{"compound": "orthorhombic perovskite barium metatitanate", "system": "-1% biaxial strain parallel to (100)", "measured": "unstrained BaTiO3 (Amm2): highest zone-centre phonon = 532 cm⁻¹ (Raman scattering)", "method": "DFT (PBEsol)", "remark": "without LO-TO splitting", "maximum zone-center phonon frequency (no LO-TO splitting) [cm-1]": 509}
{"compound": "Ba2ZrTiO6", "space_group": "Fm-3m, no. 225", "method": "SevenNet-l3i5 (machine-learned potential)", "V/N [A^3/atom]": 14.2}
{"compound": "ScCdInO4", "space_group": "R3m, no. 160", "system": "at 10 GPa", "method": "DFT (PBEsol)", "V/N [A^3/atom]": 12.9}
{"compound": "Pt3Se4Te2", "space_group": "P3m1, no. 156", "system": "-2% biaxial strain parallel to (0001)", "method": "r2SCAN+rVV10", "density of states within about 0.2 eV of the Fermi energy [states/eV per atom]": 0.282}
{"compound": "W3MoO12", "space_group": "P4mm, no. 99", "method": "PET-OMat-S (machine-learned potential)", "remark": "without LO-TO splitting", "maximum zone-center phonon frequency (no LO-TO splitting) [cm-1]": 1013}
{"compound": "WVSeTe3", "space_group": "P3m1", "system": "on the lattice of WMoSeTe3", "method": "vdW-DF-cx", "remark": "doubtful", "density of states within about 0.2 eV of the Fermi energy [states/eV per atom]": 0.285, "spin polarisation in the vicinity of the Fermi level [%]": -42.12}
{"compound": "WSSe", "space_group": "P-3m1, no. 164", "system": "under uniaxial strain of +2.4% in the [1-100] direction, other dimensions fixed", "measured": "WSSe (P3m1): highest zone-centre phonon = 422 cm⁻¹ (film, 1 layer, 10 K, Raman)", "method": "GFN1-xTB (tight binding)", "remark": "without LO-TO splitting", "maximum zone-center phonon frequency (no LO-TO splitting) [cm-1]": 420}
{"compound": "TaNbN2", "space_group": "P-6m2, no. 187", "system": "at 6 GPa", "method": "DFT (PBEsol)", "a-axis lattice constant [angstrom]": 2.936, "c-axis lattice parameter [angstrom]": 5.505, "ρ_calc [g/cm³]": 12.20, "average nearest-neighbour interatomic distance [angstrom]": 2.182, "minimum first-shell distance around N [angstrom]": 2.180, "distance from nitrogen to the furthest atom in its first coordination sphere [angstrom]": 2.187}
{"compound": "Li2ZnSnSe4", "space_group": "I-4, no. 82", "system": "+1% biaxial strain parallel to (001)", "measured": "unstrained Li2ZnSnSe4 (monoclinic, Pc): band gap = 1.87 eV", "method": "HSE06 hybrid DFT", "theoretical energy gap [eV]": 2.41}
{"compound": "lonsdaleite (carbon)", "system": "+2% biaxial strain parallel to (0001), zero out-of-plane strain", "measured": "C (diamond, Fd-3m): hole mass = 1.1 m_e (single crystal, effective mass from Hall data, natural p-type, Hall measurements)", "method": "DFT-LDA", "hole effective mass (harmonic mean over directions) [m_0]": 0.463}
{"compound": "GeSi3C6", "space_group": "Cm, no. 8", "system": "+2% biaxial strain parallel to (001), zero out-of-plane strain", "method": "GFN1-xTB (tight binding)", "remark": "doubtful: it relaxed to a cell whose proportions differ from the given one's by over 8%", "density of states within about 0.2 eV of the Fermi energy [states/eV per atom]": 0.329, "strain energy E_s [meV atom⁻¹]": 8.249, "mean in-plane stress (negative in compression) [GPa]": 6.359}
{"compound": "TaWS2Te2", "space_group": "Cm, no. 8", "system": "uniaxial [010] strain of +3%", "method": "r2SCAN+D3(BJ)", "distance from tungsten to the furthest atom in its first coordination sphere [angstrom]": 2.746, "mean strain normal to the load axis [%]": -0.561}
{"compound": "Pb2FeNbO6", "space_group": "P4/mmm, no. 123", "system": "+2.4% biaxial strain parallel to (001)", "measured": "unstrained PbNb0.5Fe0.5O3 (alloy, rhombohedral perovskite, R3m): density = 8.47 g/cm³ (ceramic, 298 K, X-ray density, X-ray diffraction)", "method": "DFT (PBE)", "remark": "not the ground state", "a-axis lattice constant [angstrom]": 4.083, "c-axis lattice parameter [angstrom]": 7.990, "ρ_calc [g/cm³]": 8.215, "average nearest-neighbour interatomic distance [angstrom]": 2.146, "minimum first-shell distance around Pb [angstrom]": 2.688, "distance from lead to the furthest atom in its first coordination sphere [angstrom]": 3.036}
{"compound": "Cd5S2SeTe2", "space_group": "I-4m2, no. 119", "system": "uniaxial [001] strain of -1.2%", "method": "AM05", "V/N [A^3/atom]": 29.4}
{"compound": "MoReS3Se", "space_group": "P3m1, no. 156", "method": "r2SCAN meta-GGA", "magnetic moment per atom [μB/atom]": 0.12}
{"compound": "WMo3S4Se4", "space_group": "P3m1, no. 156", "system": "-2% biaxial strain parallel to (0001)", "method": "r2SCAN+D3(BJ)", "conduction-band effective mass [m_0]": 0.58}
{"compound": "NaAg2PS4", "space_group": "I-42m, no. 121", "system": "uniaxial [001] strain of -2.4%", "method": "HSE06@PBE", "theoretical energy gap [eV]": 2.83}
{"compound": "β-tritin tetranitride", "measured": "Sn3N4 (γ, spinel, Fd-3m): bulk modulus = 149 GPa (equation of state)", "method": "DFT (PBEsol)", "K_0 [GPa]": 115}
{"compound": "CdI2-type iridium ditelluride", "measured": "IrTe2 (C2): volume = 23.77 Å³/atom (100 K, diffraction)", "method": "PBE+D3(BJ)", "V/N [A^3/atom]": 23.7}
{"compound": "ZrMoTe4", "space_group": "P-6m2, no. 187", "method": "r2SCAN+rVV10", "density of states within about 0.2 eV of the Fermi energy [states/eV per atom]": 0.210}
{"compound": "Y3AlO6", "space_group": "R3", "system": "-1.2% uniaxial strain along [11-20]", "method": "DFT (PBEsol)", "theoretical energy gap [eV]": 4.63}
{"compound": "BiP", "space_group": "F-43m", "method": "LDA (VWN)", "remark": "doubtful: it includes the strain energy of another functional's geometry", "relative energy vs. the R3m polymorph [meV atom⁻¹]": 376.7}
{"compound": "CsKClI", "space_group": "R3m, no. 160", "system": "shear strain of +1.12% between the [1-100] and [0001] directions", "method": "DFT (PBE)", "remark": "without LO-TO splitting", "maximum zone-center phonon frequency (no LO-TO splitting) [cm-1]": 111}
{"compound": "TiMo2SnS8", "space_group": "C2/m, no. 12", "method": "PET-OMat-S (machine-learned potential)", "V/N [A^3/atom]": 21.1}